GaMg₂ in P-62m / PBEsol / mean atomic volume 19.6 A^3/atom; vs experiment: GaMg2 (P-62c): volume = 20.15 Å³/atom (diffraction)
NaGaCr2O8 in C2/m, +3.6% biaxial strain in the (100) plane, other dimensions held / r²SCAN0 / computed E_gap 4.50 eV
Ni₂CaSb₂ in I4/mmm / PBEsol / mean atomic volume 19.8 A^3/atom
Ni₄SrBa₃O₈ in Imm2, +1% strain applied along the [001] axis / r²SCAN / cell parameter a 5.651 Å / unit-cell parameter b 9.450 Å / unit-cell edge length c 9.184 Å / density 5.840 g/cm³ / mean NN distance 2.077 Å / shortest O–neighbor distance in the first coordination shell 1.875 Å
Pt₅Re in P-62m / PET-OMAD-S (machine-learned potential) (remark: without LO-TO splitting) / maximum zone-center phonon frequency (no LO-TO splitting) 191 cm^-1
Nb₂PdS₆ in C2/m, +1.2% (010) biaxial strain / vdW-DF2 / mean atomic volume 22.3 A^3/atom
TeBr in P-1, using the TeI cell parameters / r²SCAN+D3(BJ) / hole effective mass (harmonic mean over directions) 2.285 m₀
FeIr2Zn in P4/mmm, +2% biaxial strain in the (001) plane / WC / electronic DOS in a window of about ±0.4 eV centered on the Fermi energy 0.831 states/eV per atom / maximum site-projected spin moment 2.525 μ_B
Al₂CoFe₄ in R-3m / MACE-MPA-0 (machine-learned potential) / ΔHf -0.26 eV/atom
WNi7 in Fm-3m, +2.4% uniaxial strain along [111] / r²SCAN (remark: doubtful) / maximum site-projected spin moment 0.893 μ_B
CdLi₂SiTe₄ in I-42m / PET-MAD-S 1.6 (machine-learned potential) (remark: without LO-TO splitting) / maximum zone-center phonon frequency (no LO-TO splitting) 375 cm^-1
Cu₄Pd₅ in I4/mmm / HSE06 / ΔHf -0.16 eV/atom
NiFeBaP₂O₈ in R3 / PBEsol / net magnetic moment μ 0.46 μB per atom
Ni₂Mn in Pnma, using the MnPd₂ cell parameters / PBEsol / electronic DOS in a window of about ±0.4 eV centered on the Fermi energy 1.412 states/eV per atom / maximum site-projected spin moment 3.723 μ_B
In₂Co in Fddd / r²SCAN / largest Co–ligand distance in the first coordination shell 2.750 Å
Sc4P3S in Cmmm, -0.8% biaxial strain in the (100) plane / r²SCAN / electronic DOS in a window of about ±0.2 eV centered on the Fermi energy 0.208 states/eV per atom / strain energy 1.634 meV/atom / average in-plane stress (σxx + σyy)/2 (tensile > 0) -1.815 GPa
K2ScRuO6 in Fm-3m / LDA / ΔHf -2.17 eV/atom
ScY₃O₆ in R-3, +1.5% strain applied along the [0001] axis / MACE-MPA-0 (machine-learned potential) / mean atomic volume 14.6 A^3/atom
Zr2IrSi2 in Immm / RPA@r²SCAN / ΔHf -1.01 eV/atom
Hf₂WVC₄ in R-3m / MACE-MPA-0 (machine-learned potential) (remark: without LO-TO splitting) / maximum zone-center phonon frequency (no LO-TO splitting) 672 cm^-1
BaMg5Au2 in Immm / r²SCAN / electronic DOS in a window of about ±0.2 eV centered on the Fermi energy 0.543 states/eV per atom
Dy₂O₃ (dysprosia) in P-3m1, using the Pm₂O₃ cell parameters / PBEsol+SOC / electronic DOS in a window of about ±0.2 eV centered on the Fermi energy 2.700 states/eV per atom / maximum site-projected spin moment 4.736 μ_B / max. abs. orbital moment on a single atom 2.713 μ_B
C28H18N2O2 in P21/c, at 4.5 GPa / HSE06+D3(BJ) / computed minimum direct energy gap 0.656 eV; vs experiment: C28H18N2O2 (P21/c): optical gap = 1.7 eV (film, UV-vis absorption edge)
Ga₆InAs₃Sb₄ in R3m, -2% (0001) biaxial strain / SevenNet-l3i5+D3(BJ) (machine-learned potential) / strain energy 6.325 meV/atom / average in-plane stress (σxx + σyy)/2 (tensile > 0) -1.965 GPa